First-principles data

formula	symmetry	system	method	remark	result	expt.
trigonal SbSiTe₃	P-31m, No. 162	carriers: electrons, per-atom: 0.05	r2SCAN meta-GGA	-	r2SCAN superconducting transition temperature at a doping of 0.05 electrons per atom 2.9 K; r2SCAN-based critical temperature for superconductivity in anisotropic theory under n-type doping of 0.05 electrons per atom 3.0 K; r2SCAN electron-phonon coupling constant λ at a doping of 0.05 electrons per atom 0.69; ω<sub>log</sub> (r2SCAN, electron doping of 0.05 e/atom) 7.7 meV	-
La2AlI2	P-3m1	-	r2SCAN meta-GGA	-	K<sub>0</sub> 14 GPa	-
Hf<sub>3</sub>NdS<sub>6</sub>	Cmcm, no. 63	-	r2SCAN+rVV10	-	rigidity modulus 40 GPa; elastic modulus 101 GPa	-
ScTeI	Pmmn	-	HSE06 hybrid DFT	-	smallest vertical energy difference, up to 5 eV, between the electron band and the next band near the conduction band edge in HSE06 0.00 eV; HSE06 limited electron DOS mass 0.79 m0	-
Ta4MoC4	I4/m	-	r2SCAN meta-GGA	-	rigidity modulus 196 GPa; elastic modulus 480 GPa	-
Ti<sub>2</sub>MgO<sub>5</sub>	C2/c, no. 15	-	r2SCAN meta-GGA	-	atomic volume 10.5 Å³/atom	Ti2MgO5 (Cmcm): volume 11.37 Å³/atom (diffraction)
BaNiO₃ (011̄5)	R3̄m	no spin	r2SCAN meta-GGA	may be polar	surface energy γ 1.23 J/m2	-
MgBa<sub>2</sub>C<sub>6</sub>O<sub>6</sub>N<sub>6</sub>	R-3, no. 148	-	HSE06 hybrid DFT	-	theoretical electronic band gap 5.75 eV	-
Al<sub>2</sub>GaCa<sub>3</sub>KGe<sub>3</sub>O<sub>14</sub>	Cm, no. 8	-	r2SCAN+rVV10	-	mass density 3.74 g/cm³; cohesive energy per atom 5.57 eV per atom	-
SbAsTe3	Pnma	-	HSE06 hybrid DFT	-	theoretical electronic band gap 0.81 eV	-
Ga<sub>3</sub>Cu<sub>2</sub>AsSe<sub>2</sub>S<sub>2</sub>	I-4m2, no. 119	-	r2SCAN meta-GGA	-	high-frequency dielectric constant ε<sub>∞</sub> (r2SCAN) 9.59	-
DyFeB4	Pbam	double counting: fixed, bands: r2scan, kelvin: 600, wavelength: 5000	r2SCAN+DMFT at 600 K with a fixed double counting	4f levels left out	theoretical paramagnetic-state gap in the dynamical mean-field theory calculation of optical properties 0.0 eV; DMFT reflectance at 5000 nm 82 %; optical absorption coefficient α at λ = 5000 nm (DMFT) 23.0 per μm; DMFT optical spectral weight below 0.5 eV relative to band theory 95 %; share of incident solar energy absorbed by a flat surface in DMFT 53 %; visible light transmittance of a 10 nm metal film (DMFT) 31 %	-
TcMo<sub>2</sub>(101) surface	I4/mmm, no. 139	-	r2SCAN+rVV10	-	surface energy γ 3.53 J/m2	-
HfSc<sub>3</sub>N<sub>4</sub>	Cmmm, no. 65	-	r2SCAN meta-GGA	-	ΔE<sub>f</sub> -2.18 eV per atom	-
Rh<sub>3</sub>Li<sub>2</sub>Si<sub>5</sub>(121) surface	Ibam, no. 72	-	r2SCAN meta-GGA	-	E<sub>vac</sub> − E<sub>F</sub> 4.13 eV	-
SbBr<sub>4</sub>	Fd-3m, no. 227	-	r2SCAN+rVV10	-	transport spin polarisation P<sub>t</sub> (negative for minority spin) 0.00 %; rms Fermi velocity 3.54 10⁵ m/s; lowest plasma frequency ω<sub>p</sub> along any direction 2.24 eV; ρ<sub>0λ</sub> 34.9 10⁻¹⁶ Ω m²; ρ<sub>0λ</sub> along the optimal transport axis 34.9 10⁻¹⁶ Ω m²; ρλ figure of merit along the least favorable axis 34.9 10⁻¹⁶ Ω m²	-